Calculated properties

Crystal; Symmetry; System; Functional; Result; lab value
In5Co2Zr4; P2/m; -; DFT (PBE); mean atomic volume 21 Å^3/atom; -
Ge5S4Se6; P-3m1; -; vdW-DF-C09; mean atomic volume 21 Å^3/atom; -
PbSe; Cmcm; at 2 GPa; rev-vdW-DF2; mean atomic volume 27 Å^3/atom; PbSe (Fm-3m) at ambient pressure: volume 28.71 Å³/atom (diffraction)
Sc4HfGeSi2O14; Cm; -; MACE-MPA-0 (machine-learned potential); B0 125 GPa; -
W2SnCdO8; P2; cell parameters taken from CdZnW2O8; DFT (PBE); "average distance from each atom to its closest neighbor 1.908 Å; mean bond length between the Sn site and its 4 nearest neighbours 2.245 Å"; -
Bi2O2Se; I4/mmm; [001] axis strained uniaxially by -2.4%; MS2; "strain-induced change in total energy 3.939 meV/atom; stress along the uniaxial loading direction (positive for tension) -2.676 GPa"; -
rock-salt LaS; Fm-3m; -; DFT (PBEsol); ΔHf -2.2 eV per atom; formation enthalpy -455 kJ/mol (298 K, thermochemical tables)
InCuPI; I2_12_12_1; (100)-plane biaxial strain: +1.5%; PET-OMat-S (machine-learned potential); "strain-induced change in total energy 1.700 meV/atom; half-trace of the in-plane stress tensor (compression negative) 0.648 GPa"; -
RhNaGe3; I4mm; -; LAK; calculated Eg 0.0 eV; -
PbTiO3; Pm-3m; on the lattice of PbHfO3; DFT-LDA; "average distance from each atom to its closest neighbor 2.200 Å; mean bond length between the Ti site and its 6 nearest neighbours 2.032 Å"; -
LiMnO2; Pmmn; +1% biaxial strain in the (010) plane; PET-OMat-S+D3(BJ) (machine-learned potential); mean atomic volume 9 Å^3/atom; unstrained LiMnO2 (Pmmn): volume 9.23 Å³/atom (diffraction)
Fe2BiTiO6; R3; -; PET-OMat-S (machine-learned potential); B0 139 GPa; -
Mg3CoO4; Pm; -; DFT-LDA; maximum local spin moment 2.344 Bohr magnetons; -
SnHfCaPbO6; F-43m; -; HSE06@PBE; calculated Eg 4.9 eV; -
α-PbO; -; (001)-plane biaxial strain: +2.25%; PBE0@PBE; calculated Eg 2.9 eV; unstrained PbO (tetragonal, P4/nmm): band gap 1.9 eV (indirect)
ZnHgTe2; P3m1; P3m1 ordered phase, 17% dissimilar pairs; DFT (PBE); energy measured from that of the P3m1 ordering with an unlike-pair fraction of 33% -0.442 meV/atom; -